Calculated properties

formula, space group, case, lab value, functional, remark, result
Bi1 Ge2 Sb1 Te5, "P3m1, #156", -, -, DFT-LDA, -, formation energy -0.13 eV per atom
Li2Co3TaO8, R-3m, -, -, PET-OMat-S (machine-learned potential), -, volume 9.9 Å³ per atom
YAlN2, P-6m2, -, -, MACE-MPA-0 (machine-learned potential), -, volume 14.3 Å³ per atom
Be2 Cr1, "P6₃/mmc, #194", -2.4% (101̄0) biaxial strain, -, RPBE, doubtful, calculated band gap 0.00 eV
Al1 B7 N8, "Imm2, #44", -, -, PBE+D3(BJ), -, lattice constant a 2.576 Å; lattice constant b 26.61 Å; lattice constant c 4.530 Å; density 2.296 g/cm³; mean distance to the nearest neighbour 1.477 Å
Ca1 O6 Sn2 Sr1, "P4/mmm, #123", under 3 GPa, -, TPSS, -, electron effective mass 0.23 electron masses
As4 Co8 Ni4 P1, "I4/m, #87", -, -, GGA-PBE, -, magnetic moment 0.01 μB per atom
Ga1 In2 N2 Sb1, "Imm2, #44", -, -, r²SCAN, -, volume 19.0 Å³ per atom
NdCo2Si3, I4/mmm, -, -, GGA-PBE, -, formation energy -0.57 eV per atom
As2 Ge1 S2 Te2, "Imm2, #44", -, -, PET-OMat-S (machine-learned potential), -, volume 25.5 Å³ per atom
Cu2 Li1 P2, "I4/mmm, #139", -, volume = 14.43 Å³/atom (diffraction), DFT-LDA, -, volume 13.6 Å³ per atom
Ge3 P4, "P31c, #159", -, -, GGA-PBEsol, -, volume 21.3 Å³ per atom
Ge1 Sn1 Te2, "Pmn2₁, #31", -, -, rev-vdW-DF2, -, density 6.180 g/cm³; mean distance to the nearest neighbour 2.887 Å; lattice constant a 4.317 Å; lattice constant b 11.96 Å; lattice constant c 4.648 Å; mean distance from the Te site to its 3 nearest neighbours 2.915 Å
CaBr2, P-3m1, -, -, GW (G0W0@LDA), -, calculated band gap 6.72 eV
Au4 P10 Pb1, "R3m, #160", -, -, PET-MAD-S 1.6 (machine-learned potential), -, lowest optical phonon at the zone centre (negative if imaginary) 49.18 cm⁻¹
AlB2N3, Cmcm, -, -, rev-vdW-DF2, -, volume 10.5 Å³ per atom
Co2 Ge1 Ni2 Si1, "P6̄m2, #187", under 4 GPa, -, GGA-PBE, -, lattice constant a 3.940 Å; lattice constant c 4.952 Å; density 8.380 g/cm³; mean distance to the nearest neighbour 2.328 Å; shortest distance from Co to its first shell of neighbours 2.275 Å; longest distance from Co to its first shell of neighbours 2.600 Å
Ba2 Fe1 O6 Ta1, "P4/mmm, #123", FM, -, GGA-PBE, -, volume 13.9 Å³ per atom
Pd1 S5 Se1 Ta2, -, "sheet, uniaxially strained by +3% along a shortest lattice vector, transverse dimensions unchanged", -, PW91, -, calculated band gap 0.00 eV
S8 Sn2 Ti1 Zr1, "C2/m, #12", "(001) plane strained biaxially by -3.6%, remaining dimensions unchanged", -, PET-OMAD-S (machine-learned potential), -, "energy relative to the unstrained cell 20.68 meV/atom; mean in-plane stress, positive in tension -4.634 GPa"
NiZnSn2, P-3m1, at 2.5 GPa, -, r²SCAN, -, density of states within about 0.2 eV of the Fermi level 0.362 states/eV per atom; mean Fermi velocity 9.353 10⁵ m/s
Mg1 S6 Se2 Zn7, "P3m1, #156", -1.5% (0001) biaxial strain, -, GGA-PBEsol, -, "hole mass (harmonic mean over directions) 0.390 m_e; energy relative to the unstrained cell 4.396 meV/atom; mean in-plane stress, positive in tension -2.218 GPa"
La1 Li1 O2, "P3m1, #156", -, -, RPBE, doubtful: it includes the strain energy of another functional's geometry, formation energy -2.56 eV per atom
YInN2, R-3m, -, -, PBE0@PBE, -, calculated band gap 3.43 eV